Simulation summary

Formula	Space group	System	Method	Remark	Result	observed
GaInAs2	Pmc2_1	-	HSE	-	theoretical E_g (direct) 0.705 eV	Ga0.5In0.5As (alloy, F-43m): band gap = 0.72 eV (polycrystal, 300 K, direct, n = 5e16 to 2.5e18 cm-3, photoconductivity)
In4P3As	-	(11-20)-oriented film, about 10 Å thick ({110} on the underlying cubic axes)	HSEsol	-	theoretical E_g (direct) 1.656 eV	-
HgZn4Se2Te3(11-20) slab	R3m	4.2 Å film	HSE	-	theoretical E_g (direct) 2.874 eV	-
PdGeS3	Cmc2_1	2D slab, 3 layers	HSE	doubtful: the cell may not be fully relaxed	theoretical E_g (direct) 2.155 eV	-
Hf2Ni2GaBi	I-42d	-	optB86b-vdW	-	theoretical E_g (direct) 0.338 eV	-
HfSnS3Se	Imm2	(110) surface, 10.4 Å film	HSE	-	theoretical E_g (direct) 1.721 eV	-
Hf2SSe3	P2/m	-	HSE06+D3	-	theoretical E_g (direct) 1.399 eV; m_h* (harmonic average over directions) 0.284 m_e	Hf2SSe3 (alloy, P-3m1): band gap = 1.35 eV (300 K, optical absorption edge)
Zn2SeTe(010) slab	Cm	4.1 Å film	HISS	-	theoretical E_g (direct) 3.648 eV	bulk ZnSe0.5Te0.5 (alloy, F-43m): band gap = 2.12 eV
NaAsS2	C2/c	-	PBEsol+D3(BJ)	-	theoretical E_g (direct) 1.446 eV	NaAsS2 (P21/c): band gap = 2.23 eV
digallium pentatelluride	Cmc2_1	2D slab, 2 layers	MVS	-	theoretical E_g (direct) 1.454 eV	Ga2Te5 (I4/m): smallest direct gap = 1.36 eV (film, optical absorption corrected for scattering)
Ru2GeSi	P2_1	-	HSE	-	theoretical E_g (direct) 0.778 eV	RuSi0.5Ge0.5 (alloy, P213): band gap = 0.2 eV (electrical transport)
BaCaPb(100) slab	P4/nmm	10.5 Å film	GW (G0W0 from r²SCAN)	-	theoretical E_g (direct) 0.725 eV	-
Cs3ClBr2	P-3m1	(10-10) surface, 4.3 Å film	PBEsol+D3(BJ)	-	theoretical E_g (direct) 4.041 eV	-
kermesite (antimony oxysulfide)	P-1	-	HSE06+D3(BJ)	-	theoretical E_g (direct) 1.905 eV	-
1T-hafnium(IV) sulfide	-	2D slab, 1 layer	PBE0@PBE	-	theoretical E_g (direct) 3.850 eV	-
SnGeO4(100) slab	Pmmm	7.6 Å film	HISS	-	theoretical E_g (direct) 3.075 eV	-